NaCl-type indium antimonide
functional: AM05
calculated bandgap energy: 0.00 eV
measured: InSb (cubic, F-43m): band gap = 0.18 eV (300 K)

Al2NCl (Pmn2_1)
functional: HSE06@PBE
calculated bandgap energy: 1.48 eV

SnPtSSe3, freestanding sheet
functional: HSE06@PBE
calculated bandgap energy: 1.53 eV

GeO2 (I41/amd)
functional: GW (G0W0 from PBE)
calculated bandgap energy: 5.00 eV
measured: GeO2 (rutile, P42/mnm): band gap = 4.68 eV (10 K, optical absorption)

RuNb3O8 (Immm)
functional: DFT (PBE)
calculated bandgap energy: 0.00 eV

rhombohedral BaTiO3 (R3m), +2.4% biaxial strain in the (0001) plane
functional: r2SCANh
calculated bandgap energy: 3.87 eV
measured: BaTiO3 (P4mm): band gap = 3.2 eV (undoped)

Ga2TeSe (P-6m2), +2% uniaxial deformation along [11-20]
functional: hybrid DFT (HSE06)
calculated bandgap energy: 0.72 eV
measured: GaTe0.5Se0.5 (alloy, monoclinic, C2/m): band gap = 1.8 eV (nanostructure, photoluminescence)

HfZrO4 (HZO) (Pban)
functional: DFT (PBEsol)
calculated bandgap energy: 4.21 eV

PtNi2 (P-3m1)
functional: AM05
calculated bandgap energy: 0.00 eV

MoSSe (P-6m2)
functional: revPBE
calculated bandgap energy: 0.66 eV
measured: MoSSe (P3m1): optical gap = 1.78 eV (film, 1 layer, 0 K, photoluminescence of the neutral exciton)

Ga2AlP2As (P3m1), biaxial ε∥ = -2.4%, (0001) plane
functional: PBEsol+D3(BJ)
calculated bandgap energy: 1.04 eV

Pt2Pd2GeSi3 (Pm), -3% uniaxial deformation along [001]
functional: DFT (PBEsol)
calculated bandgap energy: 0.00 eV

CoFePt2Ni4 (Pmmm), biaxial ε∥ = +1.6%, (001) plane
functional: SCAN
calculated bandgap energy: 0.00 eV

HfZr3S2Se6 (Pm), +3% uniaxial deformation along [010]
functional: GFN1-xTB (tight binding)
remark: doubtful: it relaxed to a cell whose proportions differ from the given one's by over 8%
calculated bandgap energy: 0.08 eV

Y2RhZn (P4/mmm)
functional: DFT (PBEsol)
calculated bandgap energy: 0.00 eV

CaV2O6 (calcium metavanadate) (C2/m), under an applied pressure of 6 GPa
functional: DFT (r2SCAN)
calculated bandgap energy: 2.71 eV

Hf2ZrS6, freestanding sheet
functional: HSE06@PBE
calculated bandgap energy: 2.08 eV

ZnSnAl4O8 (C2/m)
functional: DFT (LDA)
calculated bandgap energy: 0.32 eV

Cs2PdC2 (P-3m1)
functional: rSCAN
calculated bandgap energy: 1.85 eV

K3Na3Au6As4 (Cm)
functional: mBJ
calculated bandgap energy: 0.94 eV

Th2SbN2 (I4/mmm), ε_biax = -3% in the (001) plane, all other strains zero
functional: DFT (PBEsol)
calculated bandgap energy: 0.00 eV

sphalerite-type cadmium selenide
functional: hybrid DFT (HSE06)
calculated bandgap energy: 1.23 eV
measured: band gap = 1.71 eV (zinc blende)

LiZnSb (lithium zinc antimonide) (P6_3mc), -1.2% uniaxial deformation along [010]
functional: HSE06@PBE
calculated bandgap energy: 0.87 eV

TaMnB4 (P6_3mc), spin-restricted
functional: DFT (PBEsol)
calculated bandgap energy: 0.00 eV